Computed values

AlN (space group P4₂/mnm, No. 136) / evGW@r2SCAN / calculated widest DOS gap near the Fermi level EF 6.089 eV / calculated HOMO-LUMO energy gap ΔEHL 6.089 eV; vs expt.: AlN (2H, P63mc): band gap 6.2 eV (300 K)
KPZn (space group P6₃/mmc, No. 194), Se_P defect, 1 in 8 / r²SCAN / calculated widest DOS gap near the Fermi level EF 0.933 eV / calculated HOMO-LUMO energy gap ΔEHL 0.000 eV
SiGe (space group P1), Bi substituting for Si (site 6 of 7), 1 in 14 / HSE / calculated widest DOS gap near the Fermi level EF 0.780 eV / calculated HOMO-LUMO energy gap ΔEHL 0.000 eV; vs expt.: Si0.5Ge0.5 (alloy, amorphous): optical gap 1.43 eV (film, hydrogenated a-Si,Ge:H, about 50 at.% Ge, magnetron sputtered, Tauc plot)
BaSr2S3 (space group P-3m1), neutral Ba-on-Sr antisite, 24-atom cell / HSE / calculated widest DOS gap near the Fermi level EF 3.198 eV / calculated HOMO-LUMO energy gap ΔEHL 3.198 eV
CrGaMgS₄ (space group Imma, No. 74), V_Cr× defect, 28-atom cell / DD-r2SCANH (remark: doubtful: the moment doesn't fit the electron count, so bands are partly filled on this k-mesh) / calculated widest DOS gap near the Fermi level EF 0.351 eV / calculated HOMO-LUMO energy gap ΔEHL 0.000 eV / total spin magnetic moment of the cell 11 Bohr magnetons / maximum atom-resolved spin moment 2.938 Bohr magnetons
Al₂KNbO₆ (space group C2/c, No. 15), V_O× defect (site 2 of 3), 40-atom cell / vdW-DF2 / calculated widest DOS gap near the Fermi level EF 2.293 eV / calculated HOMO-LUMO energy gap ΔEHL 1.743 eV
Zn8SSeTe6 (space group Pmm2) / HSE / calculated widest DOS gap near the Fermi level EF 1.950 eV / calculated HOMO-LUMO energy gap ΔEHL 1.950 eV
SbSe₂Tl (space group P1, No. 1) / r²SCAN / calculated widest DOS gap near the Fermi level EF 0.909 eV / calculated HOMO-LUMO energy gap ΔEHL 0.909 eV; vs expt.: SbSe2Tl (monoclinic, P21): band gap 0.82 eV (single crystal)
HgMg₂Se₄Zn (space group I-42m, No. 121), Be_Mg defect, 1 in 8 / GW (G0W0@r2SCAN) / calculated widest DOS gap near the Fermi level EF 2.187 eV / calculated HOMO-LUMO energy gap ΔEHL 2.187 eV
Ge₂LuO₈Ta (space group I-4, No. 82), V_Ge× defect (site 2 of 2), 24-atom cell / HSE / calculated widest DOS gap near the Fermi level EF 2.374 eV / calculated HOMO-LUMO energy gap ΔEHL 2.374 eV / total spin magnetic moment of the cell 4 Bohr magnetons / maximum atom-resolved spin moment 0.818 Bohr magnetons
YBiV2O8 (space group I-4m2), H substituting for O (site 2 of 2), 12.5% H / PBEsol+U / calculated widest DOS gap near the Fermi level EF 1.721 eV / calculated HOMO-LUMO energy gap ΔEHL 1.721 eV; vs expt.: undoped Bi0.5Y0.5VO4 (alloy, I41/amd): band gap 2.7 eV (diffuse reflectance onset)
AlClS (space group P2₁/m, No. 11), Si_Al defect, 1 in 8 / HSE06+D3(BJ) / calculated widest DOS gap near the Fermi level EF 2.514 eV / calculated HOMO-LUMO energy gap ΔEHL 1.189 eV / total spin magnetic moment of the cell 1 Bohr magnetons / maximum atom-resolved spin moment 0.220 Bohr magnetons
InN₄Sc₂Y (space group Cmmm, No. 65), Oᵢ× defect, 32-atom cell / AM05 / calculated widest DOS gap near the Fermi level EF 0.911 eV / calculated HOMO-LUMO energy gap ΔEHL 0.911 eV
BaCo2P2O8 (space group R-3) / HSE (remark: doubtful: the cells may differ in a second way, such as a distortion that only some of them made, so their differences needn't come from the stated change) / calculated widest DOS gap near the Fermi level EF 3.909 eV
AlCrSe₃ (space group Cmc2₁, No. 36), Crᵢ× defect, 30-atom cell / rVV10 / calculated widest DOS gap near the Fermi level EF 0.390 eV / calculated HOMO-LUMO energy gap ΔEHL 0.000 eV
Cs₂GaLi₃O₄ (space group Ibam, No. 72) / HSE / calculated widest DOS gap near the Fermi level EF 5.493 eV / calculated HOMO-LUMO energy gap ΔEHL 5.493 eV
cubic double perovskite Ba₂HoO₆Ta, Ta-site vanadium, 1 in 4 / PBEsol0 (remark: doubtful) / calculated widest DOS gap near the Fermi level EF 3.868 eV / calculated HOMO-LUMO energy gap ΔEHL 3.868 eV
Ga₃In₃PSb₅ (space group Cm, No. 8), P_Sb× defect (site 4 of 5), 36-atom cell / HISS+SOC / calculated widest DOS gap near the Fermi level EF 0.664 eV / calculated HOMO-LUMO energy gap ΔEHL 0.664 eV
MgO₁₀V₄ (space group P-1, No. 2) / B3LYP / calculated widest DOS gap near the Fermi level EF 2.769 eV / calculated HOMO-LUMO energy gap ΔEHL 2.769 eV / maximum atom-resolved spin moment 0.786 Bohr magnetons
Ba₃In₂O₅Se (space group P4/mmm, No. 123), Baᵢ× defect, 33-atom cell / TPSSh / calculated widest DOS gap near the Fermi level EF 1.269 eV / calculated HOMO-LUMO energy gap ΔEHL 0.668 eV
zinc-blende OZn / DSH / calculated widest DOS gap near the Fermi level EF 3.524 eV / calculated HOMO-LUMO energy gap ΔEHL 3.524 eV; vs expt.: band gap 3.27 eV (zinc blende)
chalcopyrite CuAlSe2 (space group I-42d) / HSE / calculated widest DOS gap near the Fermi level EF 2.322 eV / calculated HOMO-LUMO energy gap ΔEHL 2.322 eV; vs expt.: band gap 2.67 eV (chalcopyrite, 298 K)
Cu2SiS3 (space group Cmc21), Pd substituting for Cu, 1 in 12 / WC (remark: doubtful) / calculated widest DOS gap near the Fermi level EF 0.957 eV; vs expt.: undoped Cu2SiS3 (Cc): band gap 2.56 eV (powder)
CrLa₂O₆ (space group C2/c, No. 15), Cl_O defect (site 3 of 3), 1 in 24 / DD-PBE0 / calculated widest DOS gap near the Fermi level EF 2.742 eV / calculated HOMO-LUMO energy gap ΔEHL 2.742 eV / total spin magnetic moment of the cell 1 Bohr magnetons / maximum atom-resolved spin moment 0.822 Bohr magnetons; vs expt.: undoped CrLa2O6 (C2/c): band gap 2.39 eV (powder, diffuse reflectance absorption edge)